1. GaAlP2 (P21/m): PET-OMAD-S (machine-learned potential) shear modulus (Hill average) 39.29 GPa, Young's modulus (Hill average) 100.2 GPa, Poisson's ratio (Hill average) 0.275, Vickers hardness (empirical estimate) 5.933 GPa, longitudinal speed of sound in a polycrystal 6.274 km/s, transverse speed of sound in a polycrystal 3.496 km/s
2. BeZnS₂ (I4̄2d): SevenNet-l3i5 (machine-learned potential) shear modulus (Hill average) 38.76 GPa, Young's modulus (Hill average) 99.64 GPa, elastic constant C11 114.5 GPa, elastic constant C12 62.88 GPa, elastic constant C13 60.18 GPa, elastic constant C33 102.2 GPa
3. In₄Al₂PN₅ (P3m1): DFT (PBEsol) shear modulus (Hill average) 52.94 GPa, Young's modulus (Hill average) 139.7 GPa, elastic constant C11 198.6 GPa, elastic constant C12 87.74 GPa, elastic constant C13 85.41 GPa, elastic constant C33 253.8 GPa
4. Cu₂InAlSe₄ (I4̄2m): DFT (PBEsol) shear modulus (Hill average) 25.49 GPa, Young's modulus (Hill average) 68.02 GPa, elastic constant C11 89.14 GPa, elastic constant C12 59.36 GPa, elastic constant C13 57.27 GPa, elastic constant C33 89.05 GPa
5. NaRbBi₂S₄ (C2): PET-OMAD-S (machine-learned potential) shear modulus (Hill average) 10.47 GPa, Young's modulus (Hill average) 26.79 GPa, Poisson's ratio (Hill average) 0.279, longitudinal speed of sound in a polycrystal 2.652 km/s, transverse speed of sound in a polycrystal 1.468 km/s, elastic Debye temperature 160.4 K
6. CsRbMg₂As₂ (P4mm): PET-MAD-S 1.6 (machine-learned potential) shear modulus (Hill average) 16.79 GPa, Young's modulus (Hill average) 40.27 GPa, elastic constant C11 60.44 GPa, elastic constant C12 5.53 GPa, elastic constant C13 12.89 GPa, elastic constant C33 27.28 GPa
7. Cu2ZnPbS4 (I-42m): SevenNet-0 (machine-learned potential) shear modulus (Hill average) 15.01 GPa, Young's modulus (Hill average) 41.69 GPa, elastic constant C11 77.83 GPa, elastic constant C12 59.94 GPa, elastic constant C13 55.02 GPa, elastic constant C33 68.93 GPa
8. ScGaAu2O6 (P2/m): MACE-MPA-0 (machine-learned potential) shear modulus (Hill average) 45.63 GPa, Young's modulus (Hill average) 121.2 GPa, highest zone-centre vibration of the computed cell 687.8 cm⁻¹, energy of mixing from ScAuO3 and GaAuO3 in the Cmmm structure 16.16 meV/atom, Poisson's ratio (Hill average) 0.328, longitudinal speed of sound in a polycrystal 4.782 km/s
9. Ag₂CdSnTe₄ (I4̄2m): PET-OMat-S (machine-learned potential) shear modulus (Hill average) 11.88 GPa, Young's modulus (Hill average) 32.11 GPa, elastic constant C11 44.90 GPa, elastic constant C12 32.01 GPa, elastic constant C13 31.32 GPa, elastic constant C33 44.91 GPa
10. InGa4As4Sb (Cm): PET-OMAD-S (machine-learned potential) shear modulus (Hill average) 31.66 GPa, Young's modulus (Hill average) 80.24 GPa, Poisson's ratio (Hill average) 0.267, Vickers hardness (empirical estimate) 4.781 GPa, longitudinal speed of sound in a polycrystal 4.277 km/s, transverse speed of sound in a polycrystal 2.411 km/s
11. CsRb3Cu2O4 (Amm2): SevenNet-l3i5 (machine-learned potential) shear modulus (Hill average) 10.08 GPa, Young's modulus (Hill average) 26.20 GPa, Poisson's ratio (Hill average) 0.300, longitudinal speed of sound in a polycrystal 2.982 km/s, transverse speed of sound in a polycrystal 1.595 km/s, elastic Debye temperature 183.0 K
12. Al2S2Te (I41md): PET-MAD-S 1.6 (machine-learned potential) shear modulus (Hill average) 23.81 GPa, Young's modulus (Hill average) 57.19 GPa, elastic constant C11 72.98 GPa, elastic constant C12 11.30 GPa, elastic constant C13 15.73 GPa, elastic constant C33 56.54 GPa
13. HfZrZnIn (I4/mmm): PET-OMAD-S (machine-learned potential) shear modulus (Hill average) 46.65 GPa, Young's modulus (Hill average) 121.5 GPa, highest zone-centre vibration of the computed cell 206.3 cm⁻¹, energy of mixing from Zr2ZnIn and Hf2ZnIn in the P4/mmm structure -2.524 meV/atom, Poisson's ratio (Hill average) 0.302, longitudinal speed of sound in a polycrystal 4.125 km/s
14. TaZr₃C₂N₂ (P6̄m2): PET-OMat-S (machine-learned potential) shear modulus (Hill average) 144.9 GPa, Young's modulus (Hill average) 361.7 GPa, elastic constant C11 454.5 GPa, elastic constant C12 135.7 GPa, elastic constant C13 121.3 GPa, elastic constant C33 487.3 GPa
15. K₂Ga₂S₂TeSe (Pm): PET-MAD-S 1.6 (machine-learned potential) shear modulus (Hill average) 7.39 GPa, Young's modulus (Hill average) 18.60 GPa, Poisson's ratio (Hill average) 0.258, longitudinal speed of sound in a polycrystal 2.712 km/s, transverse speed of sound in a polycrystal 1.548 km/s, elastic Debye temperature 159.9 K
16. Sr₃Ca₅N₄F₄ (Cm): PET-MAD-S 1.6 (machine-learned potential) shear modulus (Hill average) 41.97 GPa, Young's modulus (Hill average) 103.2 GPa, highest zone-centre vibration of the computed cell 500.8 cm⁻¹, energy of mixing from Sr2NF and Ca2NF in the Fd-3m structure 23.87 meV/atom, Poisson's ratio (Hill average) 0.230, longitudinal speed of sound in a polycrystal 5.710 km/s
17. ZnLuGaSe₂STe (P1): PET-MAD-S 1.6 (machine-learned potential) shear modulus (Hill average) 13.16 GPa, Young's modulus (Hill average) 34.69 GPa, Poisson's ratio (Hill average) 0.318, longitudinal speed of sound in a polycrystal 2.994 km/s, transverse speed of sound in a polycrystal 1.547 km/s, elastic Debye temperature 171.7 K
18. Mg₃ZnSTe₃ (Pmm2): SevenNet-0 (machine-learned potential) shear modulus (Hill average) 14.13 GPa, Young's modulus (Hill average) 37.96 GPa, highest zone-centre vibration of the computed cell 322.6 cm⁻¹, energy of mixing from Mg4STe3 and Zn4STe3 in the Pmm2 structure -21.15 meV/atom, Poisson's ratio (Hill average) 0.343, longitudinal speed of sound in a polycrystal 3.929 km/s
19. In₂Al₅P₃Bi₄ (R3m): SevenNet-0 (machine-learned potential) shear modulus (Hill average) 14.72 GPa, Young's modulus (Hill average) 39.76 GPa, elastic constant C11 62.51 GPa, elastic constant C12 30.45 GPa, elastic constant C13 35.51 GPa, elastic constant C33 74.79 GPa
20. wurtzite BeO: DFT (PBEsol) shear modulus (Hill average) 154.1 GPa, Young's modulus (Hill average) 373.8 GPa, elastic constant C11 435.7 GPa, elastic constant C12 125.5 GPa, elastic constant C13 89.22 GPa, elastic constant C33 474.7 GPa; vs measured: shear modulus = 168 GPa (isotropic average of measured elastic constants), Young's modulus = 310 GPa (ceramic, 98% BeO), C11 = 460.6 GPa (wurtzite, single crystal, 298 K, adiabatic), C12 = 126.5 GPa (single crystal, 300 K), C13 = 88.4 GPa (bromellite, single crystal), C33 = 490 GPa (from X-ray data)
21. NbIrCuPt (Pmmm): MACE-MPA-0 (machine-learned potential) shear modulus (Hill average) 102.3 GPa, Young's modulus (Hill average) 270.7 GPa, Poisson's ratio (Hill average) 0.323, longitudinal speed of sound in a polycrystal 5.071 km/s, transverse speed of sound in a polycrystal 2.591 km/s, elastic Debye temperature 351.8 K
22. Sn5Ge4Si (R3m): MACE-MPA-0 (machine-learned potential) shear modulus (Hill average) 17.04 GPa, Young's modulus (Hill average) 46.03 GPa, elastic constant C11 72.13 GPa, elastic constant C12 37.46 GPa, elastic constant C13 38.17 GPa, elastic constant C33 93.32 GPa
23. Li₂SrSe₂ (P3̄m1): PET-OMat-S (machine-learned potential) shear modulus (Hill average) 25.93 GPa, Young's modulus (Hill average) 62.98 GPa, elastic constant C11 69.18 GPa, elastic constant C12 20.13 GPa, elastic constant C13 19.09 GPa, elastic constant C33 75.93 GPa
24. MgCaO₂ (Pmmn): PET-OMAD-S (machine-learned potential) shear modulus (Hill average) 90.69 GPa, Young's modulus (Hill average) 219.8 GPa, Poisson's ratio (Hill average) 0.212, longitudinal speed of sound in a polycrystal 8.435 km/s, transverse speed of sound in a polycrystal 5.101 km/s, elastic Debye temperature 744.2 K